Simulation summary

Q: What does r2SCAN give for Hf1 Nb2 O9 Pb3 (Cmmm) (-1.2% equibiaxial strain in (001))?
A: The volume is 13.4 Å³/atom.

Task: estimate the PBEsol result for Hg3 Pb2 S5 (I4̄m2).
Answer: volume 28.8 Å³/atom

Task: estimate the PBEsol result for Sn2GeSe3 (P-3m1) (+1.5% biaxial strain in the (10-10) plane).
Answer: volume 25.1 Å³/atom

Task: estimate the r2SCAN result for Nb1 O4 Ta1 (Pmmm) (-0.5% strain applied along the [010] axis).
Answer: volume 11.8 Å³/atom

Q: What does MACE-MPA-0 (machine-learned potential) give for Ag4 Mg1 Sn1 (F4̄3m)?
A: The volume is 20.5 Å³/atom.

Q: What does PBE give for rock-salt ScSe (Fm-3m) (+1.6% uniaxial strain along [111])?
A: The volume is 20.7 Å³/atom.
Experiment gives unstrained ScSe (Fm-3m) a volume of 20.09 Å³/atom (diffraction).

Q: What does PBE+D3(BJ) give for Bi2 Te3 (R3̄m) (+1.2% equibiaxial strain in (0001))?
A: The volume is 34.0 Å³/atom.
Measurements on unstrained Bi2 Te3 (R-3m) find a volume of 33.87 Å³/atom (diffraction).

Q: What does MACE-MPA-0 (machine-learned potential) give for Al1 Rh3 (P6̄m2)?
A: The volume is 14.0 Å³/atom.

Q: What does PBEsol give for Cl5 Hf2 Si1 Sr2 (Immm) (-0.5% equibiaxial strain in (010))?
A: The volume is 23.4 Å³/atom.

Q: What does PBE give for Ti3NiSi4 (Pm) (-0.75% uniaxial strain along [001])?
A: The volume is 14.2 Å³/atom.

Task: estimate the SevenNet-l3i5 (machine-learned potential) result for C8 Ge1 Si7 (R3m).
Answer: volume 10.7 Å³/atom

Task: estimate the SevenNet-l3i5 (machine-learned potential) result for Ba2 Hf1 Se6 Sn1 (P3̄m1).
Answer: volume 29.9 Å³/atom

Q: What does LAK give for O3 Sr1 Zr1 (R3m)?
A: The volume is 14.6 Å³/atom.
In the lab, O3 Sr1 Zr1 (Pnma) shows a volume of 13.79 Å³/atom (diffraction).

Q: What does PBEsol give for Hf1 O8 Ti3 (C222) (+3% equibiaxial strain in (010))?
A: The volume is 12.3 Å³/atom.

Q: What does PET-OMat-S (machine-learned potential) give for calcite-type MgCO₃?
A: The volume is 9.7 Å³/atom.
Experimentally, it has a volume of 9.29 Å³/atom (diffraction).

Q: What does r2SCAN give for Ta2Nb2CN3 (I4/mmm) (at 10 GPa)?
A: The volume is 10.5 Å³/atom.

Q: What does rev-vdW-DF2 give for half-Heusler LuNiBi (F-43m)?
A: The volume is 21.8 Å³/atom.

Q: What does EAM (force field) give for Al4 Co1 (C2/m) (external pressure of 10 GPa)?
A: The volume is 14.0 Å³/atom.

Q: What does PBE give for Cs2HgO2 (I4/mmm) (-1% biaxial strain in the (001) plane)?
A: The volume is 29.8 Å³/atom.
When unstrained Cs2HgO2 (I4/mmm) is measured, the volume is 27.46 Å³/atom (diffraction).

Task: estimate the Stillinger-Weber (force field) result for Cd1 S5 Zn4 (R3m) (+2% strain applied along the [0001] axis).
Answer: volume 20.9 Å³/atom

Q: What does SevenNet-0+D3(BJ) (machine-learned potential) give for In1 S1 (P6₃/mmc)?
A: The volume is 26.3 Å³/atom.
As measured, In1 S1 (Pnnm) has a volume of 23.29 Å³/atom (diffraction).

Q: What does optB88-vdW give for rock-salt ZrN?
A: The volume is 12.1 Å³/atom.
As measured, ZrN (Fm-3m) has a volume of 11.99 Å³/atom (diffraction).

Task: estimate the PBE result for Cl3 K4 P3 (Cm).
Answer: volume 41.4 Å³/atom

Task: estimate the PBE+U result for Mn1 O10 V4 (C2/m).
Answer: volume 12.2 Å³/atom